DFT results

r2SCAN+rVV10 predicts that WIr2O7 [P2_1, monoclinic] (remark: the magnetic order is undecided) has a maximum atomic magnetic moment μ_max of 0.20 μB, a μ_0M_s of 0.01 T, a modulus of the electron spin polarization P(EF) of 6 % and an energetic preference for ferromagnetism over the lowest-lying alternative ordering of 0.0 meV per magnetic atom.
r2SCAN+U gives RuFeMn2O6 [R3, rhombohedral] a maximum atomic magnetic moment μ_max of 4.06 μB and an energetic preference for ferromagnetism over the lowest-lying alternative ordering of -180 meV per magnetic atom.
r2SCAN+U gives HfNiO3 [R3c, rhombohedral] a maximum atomic magnetic moment μ_max of 1.68 μB, a μ_0M_s of 0.00 T and an energetic preference for ferromagnetism over the lowest-lying alternative ordering of -15.8 meV per magnetic atom.
DFT-r2SCAN predicts that SnBiAgNaO6 [C2, monoclinic] has a maximum atomic magnetic moment μ_max of 0.32 μB, a μ_0M_s of 0.00 T and an energetic preference for ferromagnetism over the lowest-lying alternative ordering of -37.7 meV per magnetic atom.
r2SCAN+rVV10 predicts that NbSeF2 [R32, rhombohedral] (remark: the magnetic order is undecided) has a maximum atomic magnetic moment μ_max of 1.25 μB, a μ_0M_s of 0.00 T, a modulus of the electron spin polarization P(EF) of 95 % and an energetic preference for ferromagnetism over the lowest-lying alternative ordering of 0.0 meV per magnetic atom.
DFT-r2SCAN gives CrGa4Co3Sr8As4O12 [P-42m, tetragonal] a maximum atomic magnetic moment μ_max of 2.44 μB, a μ_0M_s of 0.00 T and a modulus of the electron spin polarization P(EF) of 0.00 %.
Experiment gives Fe3Al0.5Si0.5 (alloy, Fm-3m) a saturation moment per atom of 1.18 μB (spontaneous magnetisation at 300 K, vibrating sample magnetometer). DFT-r2SCAN predicts that AlFe6Si [P4/mmm, tetragonal] has a maximum atomic magnetic moment μ_max of 2.71 μB, a μ_0M_s of 1.79 T, a modulus of the electron spin polarization P(EF) of 41 % and an energetic preference for ferromagnetism over the lowest-lying alternative ordering of 113 meV per magnetic atom.
In experiments on Cr4InCuS8 (F-43m), the ordered moment is 2.54 μB (A-site ordered spinel (breathing pyrochlore), for Cr, 2 K, powder neutron diffraction). DFT-r2SCAN predicts that A-site-ordered spinel Cr4InCuS8 has a maximum atomic magnetic moment μ_max of 2.70 μB, a μ_0M_s of 0.00 T and an energetic preference for ferromagnetism over the lowest-lying alternative ordering of -3 meV per magnetic atom.